First-principles data

[r2SCAN] Ca3PBr3 (Pm-3m): density = 3.206 g/cm³, mean distance to the nearest neighbour = 2.936 Å, lattice constant a = 5.872 Å, mean distance from the P site to its 6 nearest neighbours = 2.936 Å
[r2SCAN] NiTa (P4/mmm): density = 14.18 g/cm³, mean distance to the nearest neighbour = 2.695 Å, lattice constant a = 2.733 Å, lattice constant c = 3.757 Å, mean distance from the Ni site to its 12 nearest neighbours = 2.708 Å
[r2SCAN] Mg2SrBa3P4 (Cm): density = 3.756 g/cm³, mean distance to the nearest neighbour = 2.834 Å, lattice constant a = 17.05 Å, lattice constant b = 4.459 Å, lattice constant c = 7.820 Å, β of the conventional cell = 90.69 °
[r2SCAN] alpha-PbO2-type SiO2: density = 4.346 g/cm³, mean distance to the nearest neighbour = 1.763 Å, lattice constant a = 4.072 Å, lattice constant b = 5.030 Å, lattice constant c = 4.483 Å, mean distance from the Si site to its 7 nearest neighbours = 1.915 Å; vs experiment: density 4.3 g/cm³ (seifertite), a = 4.099, b = 5.018, c = 4.547 Å (powder, on the paper's own axes)
[r2SCAN] pyrochlore Ti2Lu2O7, uniaxial strain ε = -1% along [001]: density = 7.447 g/cm³, mean distance to the nearest neighbour = 2.005 Å, shortest distance from Ti to its first shell of neighbours = 1.945 Å, longest distance from Ti to its first shell of neighbours = 1.949 Å, mean transverse strain = 0.253 %; vs experiment: unstrained Ti2Lu2O7 (Fd-3m): density 7290 kg/m³, or 7.29 g/cm³
[r2SCAN] SnGeO3 (R3m): density = 6.904 g/cm³, mean distance to the nearest neighbour = 1.942 Å, lattice constant a = 5.451 Å, lattice constant c = 6.711 Å, mean distance from the Sn site to its 3 nearest neighbours = 2.283 Å
[r2SCAN+rVV10] MoMgSe4 (C2/c): density = 4.930 g/cm³, mean distance to the nearest neighbour = 2.442 Å, lattice constant a = 7.422 Å, lattice constant b = 15.49 Å, lattice constant c = 6.228 Å, β of the conventional cell = 124.9 °
[r2SCAN] Sn5S2Se3 (I4/mmm): density = 5.685 g/cm³, mean distance to the nearest neighbour = 2.912 Å, lattice constant a = 4.198 Å, lattice constant c = 29.65 Å, mean distance from the Sn site to its 6 nearest neighbours = 2.968 Å